First-principles data

Calculations on Cu7Te (space group Fm-3m) with GFN1-xTB (tight binding) yield a Hill-averaged shear modulus GH of 9.57 GPa, a Young's modulus E in the Hill approximation of 27.81 GPa, a second-order elastic constant C11 of 100.4 GPa, a second-order elastic constant C12 of 96.09 GPa, a second-order elastic constant C44 of 22.61 GPa and a Poisson's ratio from the Hill-averaged bulk and shear moduli of 0.453. With MACE-MPA-0 (machine-learned potential), we obtain for Ta2WSiC4 (space group P3m1, no. 156) a lowest zone-centre optic mode frequency (negative when imaginary) of 49.02 cm-1. Calculations on BaPtO3 (space group Cmcm) with PET-OMAD-S (machine-learned potential) yield a bulk modulus K of 150 GPa. With rVV10, we obtain for Mo2MnS2Se4 (space group P3m1, no. 156) (remark: not the ground state; doubtful: two programs disagree under rVV10) a mean density of states in a window of roughly ±0.2 eV centred on EF of 0.349 states/eV per atom, a spin polarization near the Fermi level of 39.39 % and a largest single-site spin moment (m_max) of 1.567 μB. With CAM-B3LYP, we obtain for ordered Ge0.25Si0.75 (space group Pmma, no. 51) (+1% axial strain in the [100] direction) a calculated Eg of 3.65 eV. With LDA+U, we obtain for delafossite CuInO2 (space group R-3m, no. 166) ([0001]–[1-100] shear strain: +3.6%) (remark: without LO-TO splitting) a highest Γ-point phonon frequency of 680 cm-1. In experiments on unstrained CuInO2 (3-layer polytype, R-3m), the highest zone-centre phonon is 678 cm⁻¹ (powder, Raman). Calculations on LiHfIrSn (space group F-43m, no. 216) with PBEsol yield a formation energy of -0.76 eV/atom. With r2SCAN, we obtain for Al3BP3As (space group Pmm2) (+1% biaxial strain in the (001) plane, other dimensions held) an energy relative to the unstrained structure of 2.426 meV/atom and an avg. in-plane stress (+ = tension) of 2.081 GPa. With PET-OMat-S (machine-learned potential), we obtain for Y4C2SbP (space group P-6m2, no. 187) a lowest zone-centre optic mode frequency (negative when imaginary) of 50.20 cm-1. With r2SCAN-L, we obtain for Y4RuAg3 (space group P4/mmm, no. 123) a mean density of states in a window of roughly ±0.2 eV centred on EF of 0.751 states/eV per atom. Calculations on InGaTeS5 (space group P1) with evGW@r2SCAN yield a calculated Eg of 3.59 eV. Calculations on ScTiAg4Al2 (space group P4/mmm, no. 123) with r2SCAN yield a ρ(300 K) of 19.9 micro-ohm cm. Calculations on Y4SbS3 (space group Cmmm, no. 65) with HSE06 yield a calculated Eg of 0.00 eV. With r2SCAN, we obtain for Zr2VRe (space group R-3m) a speed of sound (shear waves, polycrystal) of 2.695 km s⁻¹ and a Debye temperature from elastic wave velocities of 339.5 K. Calculations on AgGaSiSe4 (space group I-4, no. 82) with r2SCAN yield a lowest zone-centre optic mode frequency (negative when imaginary) of 47.49 cm-1, an ε∞ (isotropic average) of 6.540, a static refractive index n(0) averaged over directions of 2.557 and a birefringence Δn (ne − no) of -0.007. Calculations on Mg2CdZn3S6 (space group P3m1, no. 156) with PBEsol yield a Debye temperature from elastic wave velocities of 304.8 K.